Simulation summary

| formula | space group | case | functional | bulk resistivity at room temperature [μΩ·cm] | experiment |
|---|---|---|---|---|---|
| IrO2 | P42/mnm | -2% uniaxial deformation along [110] | DFT (r2SCAN) | 8 | unstrained IrO2 (rutile, P42/mnm): resistivity 35 μΩ cm (bulk) |
| ordered W0.375Mo0.625 | Fmmm | - | DFT (r2SCAN) | 6 | - |
| Y3CuSi2Al3 | P-62m | on the lattice of Y3CuGa2Al3 | DFT (PBEsol) | 40 | - |
| Pd4GeSi | P4mm | on the lattice of Ni4GeSi | DFT (r2SCAN) | 12 | - |
| W2GaSi3 | P4mm | - | DFT (PBEsol) | 21 | - |
| InNi6Sb | P-6m2 | - | DFT (PBEsol) | 13 | - |
| full-Heusler SnPd2Y | - | at 2.5 gigapascals | DFT (PBEsol) | 87 | SnPd2Y (Fm-3m) at ambient pressure: resistivity 70.45 μΩ cm (polycrystal, 300 K, ac van der Pauw four-probe) |
| AgRh3 | Cmmm | - | DFT (PBEsol) | 16 | - |
| NiRu5 | P-6m2 | at the lattice parameters of Ru5Pt | DFT (PBEsol) | 13 | - |
| MoW2TaAs4 | Pmm2 | - | DFT (PBEsol) | 23 | - |
| Nb3Mo5 | P4mm | - | DFT (r2SCAN) | 6 | - |
| In4Pt3 | Cmmm | - | DFT (PBEsol) | 16 | - |
| VZrB4 | P6/mmm | at the lattice parameters of TaVB4 | DFT (PBEsol) | 7 | - |
| CuPt6Sb | Fm-3m | - | DFT (PBEsol) | 23 | - |
| SnW | P6/mmm | at the lattice parameters of VSn | DFT (r2SCAN) | 16 | - |
| Nb2CoAl8 | P4/mmm | - | DFT (r2SCAN) | 33 | - |